Simulation summary

Compound & Symmetry & Theory & Result & experiment \\
\hline
MgCu2-type Al₂Sc & - & PBEsol & ΔHf -0.49 eV/atom & formation enthalpy = -141.6 kJ/mol (reaction calorimetry) \\
manganese orthogermanate & P2₁2₁2₁ & PBE+U & lattice constant a 5.131 Å; unit-cell parameter b 6.368 Å; lattice parameter c 10.88 Å & - \\
Ta2O5 & Pmmn & HSE06@PBE & theoretical Eg^dir 4.541 eV & Ta2O5 (Amm2): band gap = 4.0 eV (powder, diffuse reflectance) \\
Cd2NiTa2O8 & C2/c & PBE+U & ΔHf -2.41 eV/atom & - \\